Measurements on unstrained ZnMoO4 (P2/c) find a highest zone-centre phonon of 878 cm⁻¹ (powder, FT-Raman). At the r2SCAN meta-GGA level, ZnMoO4 in P2_1/c (-1.5% biaxial (001) strain at constant perpendicular cell length) (remark: without LO-TO splitting) shows a highest zone-center phonon of 1008 cm-1.
At the HSE06+D3(BJ) level, SnPtMo2S8 in P-6m2 shows a formation energy of -0.47 eV/atom.
According to SevenNet-l3i5 (machine-learned potential), ordered K0.25Rb0.75ClF in Amm2 has a bulk modulus of 17 GPa.
As measured, GeS2 (amorphous) has an optical gap of 3.15 eV. At the DD-PBE0 level, GeS2 in Pna2_1 shows a calculated band gap of 3.69 eV.
According to BEEF-vdW, Mg2NiAg in P4/mmm has a formation energy of -0.19 eV/atom.
At the r²SCAN+rVV10 level, Pb3S2Se in C2/c shows a calculated band gap of 0.58 eV.
According to PET-OMat-S (machine-learned potential), Ge3SeTe2 in P3m1 (biaxial ε∥ = +2.4%, (0001) plane) has a lowest optical phonon at the zone centre (negative if imaginary) of 47.37 cm⁻¹.
According to HSE06 hybrid DFT, ordered Ba0.5Sr0.5W0.5Mo0.5O4 in I-4 has a calculated band gap of 5.77 eV.
At the rSCAN level, Hf2C in P-31m (in the Ta2C lattice) shows a calculated band gap of 0.00 eV.
According to vdW-DF3-opt2, PbZnO2 in Pnma (at 8 GPa) has a volume of 13.2 Å³/atom.
At the HSE06 hybrid DFT level, In4Al2P3As3 in P3m1 (at 4 GPa) shows a volume of 23.9 Å³/atom.
At the DFT (PBEsol) level, ScZr4Ga in Cmmm shows a formation energy of -0.21 eV/atom.
At the DFT-LDA level, α-V2O5 in Pmmn (+3% biaxial (100) strain at constant perpendicular cell length) (remark: doubtful: it relaxed to a cell whose proportions differ from the given one's by over 8%) shows an energy relative to the unstrained cell of 14.78 meV/atom and a mean in-plane stress, positive in tension of 6.154 GPa.
According to DFT (PBEsol), alpha-GeTe (+1% biaxial (0001) strain at constant perpendicular cell length) has a calculated smallest direct gap of 0.567 eV.
Experiment gives Ga2AlN3 (alloy, P63mc) a band gap of 4.09 eV (film, photoluminescence peak). At the GW (G₀W₀@HSE06) level, Ga2AlN3 in P3m1 (at 10 GPa) shows a calculated band gap of 4.58 eV.
According to HSE06 hybrid DFT, AuIn in I41/amd (remark: without LO-TO splitting) has a highest zone-center phonon of 139 cm-1.
At the WC level, ordered Mg0.8Zn0.2O in Immm (at 8 GPa) shows a volume of 9.2 Å³/atom.
According to HSE06 hybrid DFT, Zr2WAu in Fm-3m has a density of states within about 0.2 eV of the Fermi level of 0.764 states/eV per atom, a mean Fermi velocity of 3.848 10⁵ m/s, a shear modulus (Hill average) of 57.47 GPa, a Young's modulus (Hill average) of 154.4 GPa, an elastic constant C11 of 226.2 GPa and an elastic constant C12 of 132.8 GPa.
At the DFT (PBEsol) level, CoZn2 in P-3m1 shows a bulk modulus of 130 GPa.
According to r2SCAN meta-GGA, CdGa4As4Se in R3m has a lattice constant a of 4.043 Å, a lattice constant c of 50.44 Å, a density of 5.373 g/cm³ and a mean distance to the nearest neighbour of 2.470 Å.
According to MACE-MPA-0 (machine-learned potential), WCuAl in Imma has a volume of 13.6 Å³/atom.
At the DFT (PBEsol) level, Si3GeSn2 in I-4m2 (biaxial ε∥ = +1%, (001) plane) shows a volume of 25.3 Å³/atom.
According to LAK, GeSbTe3 in P2_1/m (at 2 GPa) (remark: doubtful) has a density of states within about 0.2 eV of the Fermi level of 0.506 states/eV per atom.
According to DFT-LDA, Li2PbF6 in P-31m has a hole mass (harmonic mean over directions) of 4.945 m_e, a shear modulus (Hill average) of 36.63 GPa, a Young's modulus (Hill average) of 93.90 GPa, an elastic constant C11 of 108.0 GPa and an elastic constant C12 of 44.33 GPa.